Formula	Symmetry	Case	Theory	Remark	ΔEf [eV/atom]	experimental value
Ca₃Cu₂Be₂P₄	No. 164	-	PET-OMAD-S (machine-learned potential)	-	-0.82	-
CuHg₂GaSe₄	No. 40	-	PET-OMat-S (machine-learned potential)	-	-0.32	-
Cs₂Rb₂Ag₂PAs	No. 6	-	r2SCAN meta-GGA	-	-0.45	-
Pd₆AlSb	No. 38	-	r2SCAN meta-GGA	-	-0.52	-
ZrCoGa₂	No. 63	-	HSE06 hybrid DFT	-	-0.44	-
OsCuO₃	No. 148	-	GGA-PBEsol	-	-0.73	-
BeCu₂ZrS₄	No. 40	-	GGA-PBEsol	-	-0.90	-
C3H6CrN2O6	P21/m	-	r2SCAN+rVV10	-	-0.50	-
Ca₂FeRu₃Si₂P₂	No. 8	-	PET-OMat-S (machine-learned potential)	-	-0.79	-
LaPtGe₂Si	No. 107	-	r2SCAN meta-GGA	-	-0.82	-
Li₄ZrS₄	No. 121	-	r2SCAN meta-GGA	-	-1.54	-
ScIn2Se4	R-3m	-	r2SCAN+D3(BJ)	-	-1.04	-
Rb₂Pb₃Te₅	No. 12	-	DFT-LDA	doubtful: it includes the strain energy of another functional's geometry	-0.44	-
CsZn2I5	C2	-	GAM	-	-0.95	-
V₂Ni₂Au	No. 127	-	SevenNet-l3i5 (machine-learned potential)	-	-0.08	-
CsK₂AsO₄	No. 121	-	r2SCAN meta-GGA	-	-1.88	-
GaB4P5	R3m	-	r2SCAN meta-GGA	-	-0.32	-
W₂RuPt₉	No. 123	-	PET-OMat-S (machine-learned potential)	-	-0.07	-
GdCu₂P₂	No. 139	-	SevenNet-l3i5 (machine-learned potential)	-	-0.69	-
ScTaNb	P3m1	-	MACE-MPA-0 (machine-learned potential)	-	0.12	-
PdPtSn₂S₆	No. 8	-	rev-vdW-DF2	-	-0.42	-
WTi2Mo2C5	R3m	-	PET-OMAD-S (machine-learned potential)	-	-0.36	-
ordered AlTe₀.₅Se₀.₅	No. 186	-	PET-MAD-S 1.6+D3(BJ) (machine-learned potential)	-	-0.59	-
CsNa₂Bi	No. 160	-	vdW-DF3-opt1	doubtful: it includes the strain energy of another functional's geometry	-0.39	-
Sn₂Zn₅S₇	No. 160	-	r2SCAN+rVV10	-	-0.79	-
Sr₃Sb₂O₈	No. 166	-	r2SCAN meta-GGA	-	-2.36	-
uranium(IV) silicate	No. 141	-	GGA-PBEsol	-	-2.98	formation enthalpy -3.403 eV/atom (powder, 298 K, oxide melt solution calorimetry)
Cu₄Zr₂Te₅S	No. 8	-	r2SCAN meta-GGA	-	-0.69	-
Cu₃In₂	No. 164	-	MACE-MPA-0 (machine-learned potential)	-	0.04	-
Ba4Cu2Au	P1	P1 order	optB88-vdW	doubtful: it includes the strain energy of another functional's geometry	-0.10	-
Co₂NiAl	No. 123	-	HSE06 hybrid DFT	doubtful: it relaxed to a cell whose proportions differ from the given one's by over 8%	-0.38	-
ScZr₃Co₈	No. 160	-	DFT-LDA	doubtful: it includes the strain energy of another functional's geometry	-0.42	-